AlSe [P63mc, No. 186] was studied in r²SCAN+D3(BJ), where its lattice parameter a equals 3.739 Å, its c-axis length equals 32.87 Å, its volumetric mass density equals 3.537 g cm⁻³, its mean NN distance equals 2.441 Å and its mean spacing of neighbouring layers equals 8.217 Å.

ScPdNi2 [P4/mmm, No. 123] was studied in DFT (PBEsol), where its lattice parameter a equals 3.773 Å and its c-axis length equals 3.730 Å.

Within DFT (PBEsol), Te replacing Cl in LuWO4Cl [P-1, No. 2] (1 in 4) is found to have a lattice parameter a of 6.106 Å, a cell length b of 6.720 Å, a c-axis length of 6.838 Å, an average bond length at the dopant site (2 nearest neighbors) of 2.990 Å and a change in cell volume per atom of 1.824 %.

Within r2SCAN meta-GGA, CuInSn [F-43m, No. 216] is found to have a lattice parameter a of 6.349 Å.

Within r2SCAN meta-GGA, MgZrAu6 [C2/m, No. 12] is found to have a lattice parameter a of 9.138 Å, a cell length b of 4.203 Å and a c-axis length of 8.341 Å.

Within r2SCAN meta-GGA, Si replacing P (site 3 of 4) in ordered AlP0.625As0.375 [Cm, No. 8] (1 in 10) is found to have a lattice parameter a of 12.97 Å, a cell length b of 7.805 Å, a c-axis length of 6.819 Å, an average bond length at the dopant site (4 nearest neighbors) of 2.441 Å and a change in cell volume per atom of 0.849 %.

Within r2SCAN meta-GGA, CaC6 [R-3m] is found to have a lattice parameter a of 4.328 Å and a c-axis length of 13.39 Å. Measurements on it find a = 4.33, c = 13.57 Å (X-ray diffraction).

Gd replacing Nb in wolframite-type ScNbO4 [P2/c, No. 13] (1 in 4) was studied in DFT (PBEsol), where its lattice parameter a equals 4.896 Å, its cell length b equals 5.691 Å, its c-axis length equals 5.156 Å, its average bond length at the dopant site (6 nearest neighbors) equals 2.231 Å and its change in cell volume per atom equals 4.015 %.

B substituting for Si in CdSiPAs [I212121] (1 in 10) was studied in r2SCAN meta-GGA, where its lattice parameter a equals 5.737 Å, its cell length b equals 5.815 Å, its c-axis length equals 10.60 Å, its average bond length at the dopant site (4 nearest neighbors) equals 2.073 Å and its change in cell volume per atom equals -2.017 %.

IrSiTe [P21/c, No. 14] was studied in HSE06 hybrid DFT, where its lattice parameter a equals 6.308 Å, its cell length b equals 6.259 Å, its c-axis length equals 6.331 Å, its volumetric mass density equals 10.10 g cm⁻³, its mean NN distance equals 2.454 Å and its β (conventional cell) equals 113.8 °.

Within r²SCAN+D3(BJ), Br replacing Te in ZrSeTe [P21/m, No. 11] (25% Br) is found to have a lattice parameter a of 6.565 Å, a cell length b of 3.851 Å, a c-axis length of 6.651 Å, an average bond length at the dopant site (3 nearest neighbors) of 2.831 Å and a change in cell volume per atom of -2.581 %.

S replacing Se (site 1 of 2) in 3R-NbSe2 (1 in 32) was studied in r²SCAN+D3(BJ), where its lattice parameter a equals 3.454 Å, its c-axis length equals 19.15 Å, its average bond length at the dopant site (3 nearest neighbors) equals 2.457 Å and its change in cell volume per atom equals -0.200 %.

Within r2SCAN meta-GGA, Rb4MnBr6 [R-3c, No. 167] is found to have a lattice parameter a of 13.01 Å and a c-axis length of 16.31 Å.

Co substituting for Ni (12-fold site) in Ni5InP [P4/mmm] (1 in 20) was studied in r2SCAN meta-GGA, where its lattice parameter a equals 3.648 Å, its c-axis length equals 6.378 Å, its average bond length at the dopant site (12 nearest neighbors) equals 2.621 Å and its change in cell volume per atom equals -0.072 %.

Within DFT (PBEsol), PbCd2Te3 [Pmn21, No. 31] is found to have a lattice parameter a of 4.562 Å, a cell length b of 15.67 Å and a c-axis length of 6.217 Å.

Within r2SCAN meta-GGA, Sn substituting for B (site 1 of 2) in MnB4O7 [Cmcm] (1 in 16) is found to have a lattice parameter a of 10.98 Å, a cell length b of 6.717 Å, a c-axis length of 5.411 Å, an average bond length at the dopant site (4 nearest neighbors) of 2.007 Å and a change in cell volume per atom of 6.110 %.

Within r2SCAN meta-GGA, Lu substituting for Y in Y2C3N6 [C2/m] (1 in 8) is found to have a lattice parameter a of 14.27 Å, a cell length b of 3.765 Å, a c-axis length of 5.212 Å, an average bond length at the dopant site (7 nearest neighbors) of 2.386 Å and a change in cell volume per atom of -0.724 %.

Ca replacing Sr in Ba3SrPt [R-3m, No. 166] (1 in 7) was studied in DFT (PBEsol), where its lattice parameter a equals 8.770 Å, its c-axis length equals 10.72 Å, its average bond length at the dopant site (12 nearest neighbors) equals 4.346 Å and its change in cell volume per atom equals -0.304 %.

Ge substituting for Ga (site 1 of 2) in AgGa2Se4 [I-4] (1 in 10) was studied in DFT (PBEsol), where its lattice parameter a equals 5.589 Å, its c-axis length equals 10.80 Å, its average bond length at the dopant site (4 nearest neighbors) equals 2.397 Å and its change in cell volume per atom equals 0.348 %.

Within r2SCAN meta-GGA, Mn substituting for Ti in TiPdSi [Pnma] (12.5% Mn) is found to have a lattice parameter a of 6.314 Å, a cell length b of 3.775 Å, a c-axis length of 7.395 Å, an average bond length at the dopant site (15 nearest neighbors) of 2.944 Å and a change in cell volume per atom of -0.053 %.

Ge4SSeTe2 [R3m] was studied in r2SCAN meta-GGA, where its lattice parameter a equals 4.026 Å and its c-axis length equals 42.92 Å.

Within DFT (PBEsol), a (110) film of OsAl (about 11 Å thick) is found to have a lattice parameter a of 2.995 Å, a cell length b of 4.235 Å, a mean NN distance of 2.577 Å and a vertical height h between the lowest and highest atoms of 8.626 Å.

Within r2SCAN meta-GGA, Sr3Al2Sn4 [C2/m, No. 12] is found to have a lattice parameter a of 13.22 Å, a cell length b of 4.518 Å and a c-axis length of 9.520 Å.

Within r2SCAN meta-GGA, Rb2ZnPo2 [Ibam, No. 72] is found to have a lattice parameter a of 7.713 Å, a cell length b of 14.96 Å and a c-axis length of 7.268 Å.